TM gives NbW₃S₅Te₃ [No. 156] (remark: doubtful: it includes the strain energy of another functional's geometry) an E_f of -0.64 eV/atom.
DFT (r2SCAN) gives Ba2Cu2BiAs [P-6m2] (P-6m2 order with 50% unlike pairs) a volumetric mass density of 6.780 g cm⁻³, a mean distance to the closest neighbouring atom of 2.840 Å, a lattice parameter a of 9.060 Å and a cell parameter along the c axis of 9.449 Å.
HSE06+D3 predicts that C₆H₁₂N₃OP [No. 160] (pressure: 4 GPa) has a CBM effective mass of 0.90 mₑ.
DFT-PBEsol gives BaPbTi₂O₆ [No. 38] (pressure: 5 GPa) a lowest optical phonon frequency at Γ (imaginary shown as negative) of 36.64 1/cm, an average electronic part of the relative permittivity of 7.090 and a directionally averaged long-wavelength refractive index of 2.663.
PET-MAD-S 1.6 (machine-learned potential) gives Rb₂CuPo₂ [No. 72] (+1% (001) biaxial strain) an average volume per atom of 40.2 Å³/atom.
r2SCAN+rVV10 gives K2LiScBr6 [P4/mbm] a median optical excitation energy of 8.259 eV.
r2SCAN+rVV10 gives SiCl4 [I-43m] (at 1 GPa) an average volume per atom of 28.3 Å³/atom.
DFT-PBEsol gives ordered Ge₀.₅Sn₀.₅S₀.₂₅Te₀.₇₅ [No. 47] an average volume per atom of 26.5 Å³/atom.
MS-PBEl gives wurtzite InSb (ε_[0001] = -1.2%, uniaxial) an energy relative to the unstrained structure of 0.960 meV per atom and a uniaxial stress (tension positive) of -0.684 GPa.
hybrid DFT (HSE06) gives ordered Hf₀.₇₅Ti₀.₂₅O₂ [No. 166] (pressure: 12 GPa) a calculated bandgap energy of 3.66 eV.
PET-MAD-S 1.6+D3(BJ) (machine-learned potential) predicts that C₁₀H₈N₂ [No. 14] (pressure: 4.5 GPa) has an average volume per atom of 8.2 Å³/atom. In the lab, C10H8N2 (P21/c) at ambient pressure shows a volume of 10.67 Å³/atom (100 K, diffraction).
r2SCAN+rVV10 predicts that ZrTe₅ [No. 63] (-3% (001) biaxial strain) has a calculated bandgap energy of 0.00 eV. In experiments on ZrTe5 (Cmcm), the band gap is 0.01 eV (single crystal, approximate, chemical vapour transport grown, resistivity peak at 145 K).